First-principles data

1. YNb3Fe8 in P3m1, neutral N interstitial, 36-atom cell, from the pure elements: PBEsol formation energy -1.51 eV
2. MgZn7O8 in #119, copper atom occupying a zinc lattice site (site 2 of 2), 1 out of 14: DD-r2SCANH calculated widest band gap in the vicinity of the Fermi level 0.886 eV, calculated gap between the highest occupied and lowest unoccupied levels 0.000 eV, net spin magnetic moment per cell 1 μB, largest atomic spin magnetic moment 0.625 μB
3. TiRh2Ni in #123, neutral nickel monovacancy, supercell of 32 atoms: HSE06 electronic density of states near the Fermi level (within about 0.4 eV) 0.650 states/eV per atom
4. Ta2CuAl5 in #123: vdW-DF2 electronic density of states near the Fermi level (within about 0.4 eV) 0.527 states/eV per atom
5. germanium(IV) nitride in #141, bismuth atom occupying a germanium lattice site (4-fold site), 1 out of 12: r2SCAN (remark: doubtful) calculated widest band gap in the vicinity of the Fermi level 0.560 eV
6. Sn2Ge3S2Se3(010) in #8, 5.9 Å thick film: WC electron affinity χ 4.00 eV
7. BaCuSbSe3(010) in #11, 8.2 Å thick film: LDA electron affinity χ 3.39 eV
8. Zn3CdSn4As6Sb2 in P1: HSE06 (remark: doubtful: it includes the strain energy of another functional's geometry) ΔH_mix relative to Cd2Sn2As3Sb (C2) and Zn2Sn2As3Sb (C2) 5.591 meV per atom
9. TaNb3P4 in Cm: mTASK electronic density of states near the Fermi level (within about 0.4 eV) 0.435 states/eV per atom
10. TiRuAl5 in #123, cobalt atom occupying a ruthenium lattice site, 1 out of 4: HSE06 electronic density of states near the Fermi level (within about 0.4 eV) 0.301 states/eV per atom
11. tellurium trioxide in #167: PBEsol calculated energy gap 1.36 eV [observed: band gap 3.1 eV (reanalysis of a published diffuse reflectance spectrum)]
12. Ti2CAs in P63/mmc, Al substituting for As, 25% Al: r2SCAN electronic density of states near the Fermi level (within about 0.4 eV) 0.501 states/eV per atom
13. CuGa2AsSe2(100) in #36, 11.9 Å thick film: SG4 electron affinity χ 3.93 eV
14. zinc-blende barium sulphide: BEEF-vdW bulk modulus B0 27 GPa [observed: BaS (Fm-3m): bulk modulus 55.1 GPa (high-pressure X-ray diffraction)]
15. Pt5Cu6Zn(001) in #71, 17.1 Å thick film: r2SCAN+D3(BJ)+SOC calculated energy gap 0.00 eV
16. wurtzite indium(III) arsenide, silver atom occupying an indium lattice site, 1 out of 18: HSE06 (remark: doubtful: it includes the strain energy of another functional's geometry) substitution energy 2.54 eV
17. K4AgAuBr10 in P4mm: B3PW91 calculated energy gap 1.04 eV
18. ScZrRuCo in F-43m, Ni substituting for Co, 1 in 8: r2SCAN+rVV10 electronic density of states near the Fermi level (within about 0.4 eV) 0.394 states/eV per atom, spin polarization near the Fermi level 19.56 %, net spin magnetic moment per cell 4.124 μB, largest atomic spin magnetic moment 1.278 μB
19. MnBiSe2I in C2/m, Hf substituting for Bi, 1 in 6: r2SCAN+rVV10 (remark: not the ground state) net spin magnetic moment per cell 29 μB, largest atomic spin magnetic moment 4.600 μB
20. Sn3PtS8 in #10: HSE06+D3 mean atomic volume 22.3 Å³/atom
21. CoPdAs6 in #12: MACE-MPA-0 (machine-learned potential) bulk modulus B0 106 GPa
22. In4GaPAs4 in #8: r2SCAN+rVV10 heat of formation -0.37 eV/atom
23. Mg4Au3In(10-10) in #166, 6.8 Å thick film: vdW-DF-C09 (remark: doubtful: the cells may differ in a second way, such as a distortion that only some of them made, so their differences needn't come from the stated change) electronic density of states near the Fermi level (within about 0.2 eV) 0.355 states/eV per atom
24. Ba2Sr3Pd(100) in #71, 8.8 Å thick film: BEEF-vdW (remark: doubtful: it includes the strain energy of another functional's geometry) surface formation energy 0.44 J m⁻²
25. KLiS(100) in #129, 4.3 Å thick film: r2SCAN surface formation energy 0.39 J m⁻²
26. Sr5N2S2(010) in #12, 9.7 Å thick film: r2SCAN+D3(BJ)+SOC E_vac − E_VBM 3.07 eV
27. Sc5Ir3 in P63/mcm, neutral H interstitial, 32-atom cell: HSE06 electronic density of states near the Fermi level (within about 0.4 eV) 0.582 states/eV per atom
28. La4FeOsRh2Si8 in #8: PBEsol electronic density of states near the Fermi level (within about 0.4 eV) 0.451 states/eV per atom, ΔH_mix relative to La2FeRhSi4 (Amm2) and La2OsRhSi4 (Amm2) -1.238 meV per atom
29. Cr2Mn3Al in P4/mmm, (110) surface, 7.9 Å film: PBEsol (remark: doubtful) electronic density of states near the Fermi level (within about 0.2 eV) 0.915 states/eV per atom, spin polarization near the Fermi level -31.88 %, largest atomic spin magnetic moment 2.628 μB
30. Sr3Sn2O7 in #63, silicon atom occupying a tin lattice site, dopant: Si, 25%: HLE16 calculated widest band gap in the vicinity of the Fermi level 2.619 eV, calculated gap between the highest occupied and lowest unoccupied levels 2.619 eV
31. SrBi2O4 in C2/m, Ga substituting for Bi (site 2 of 2), 1 in 8: r2SCAN+rVV10 lattice parameter a 19.02 Å, b 4.243 Å, lattice parameter c 6.009 Å, mean dopant-site bond length (CN = 4) 1.898 Å, ΔV_atom/V_atom -2.729 %
32. In4GaP5 in #82: optPBE-vdW direction-averaged hole mass mh (harmonic mean) 0.136 m₀